Simulation summary

compound & symmetry & system & functional & average volume per atom [Å^3/atom] & experiment \\
\hline
Ru & - & ε_[1-100] = -2%, uniaxial & GFN1-xTB (tight binding) & 14 & unstrained Ru (P63/mmc): volume = 13.57 Å³/atom (diffraction) \\
beryllium mercury zinc telluride BeHg2Zn2Te5 & R3m & - & r²SCAN & 30 & - \\
cubic antiperovskite Mg3NSb & - & under 6 GPa & PET-OMat-S (machine-learned potential) & 16 & - \\
Pb4SnSSe4 & R3m & - & revPBE0 & 29 & - \\
iridium silicide Ir3Si2 & C2/m & - & PBEsol & 14 & - \\
magnesium telluride MgTe & F-43m & - & PET-OMat-S (machine-learned potential) & 35 & MgTe (P63mc): volume = 33.00 Å³/atom (diffraction) \\
cadmium mercury zinc selenide Cd2HgZn2Se5 & R3m & - & GAM & 29 & - \\
potassium tantalum oxide KTaO3 & R-3 & - & PBEsol & 15 & KTaO3 (Pm-3m): volume = 12.69 Å³/atom (298 K, diffraction) \\
V-Rh compound VRh3 & Pm-3m & ε_[111] = -0.75%, uniaxial & HSE12 & 13 & unstrained VRh3 (Pm-3m): volume = 13.66 Å³/atom (diffraction) \\
MgZn2CdSTe3 & Pm & - & r²SCAN & 29 & - \\
CaInLaGa & F-43m & - & LAK & 29 & - \\
Li-Mg-La-Pd compound Li3MgLa2Pd4 & C222 & - & r2SCAN+SOC & 20 & - \\
Mg-Zn compound MgZn8 & I4/mmm & - & r²SCAN & 15 & - \\
InGa3As4 & Pmm2 & -1% biaxial strain in the (010) plane & PET-OMAD-S (machine-learned potential) & 24 & - \\
Ir-Co-Al compound Ir2CoAl3 & P4/mmm & - & PET-OMat-S (machine-learned potential) & 13 & - \\
ordered SnS0.5Te0.5 & R-3m & under 2 GPa & rVV10 & 28 & - \\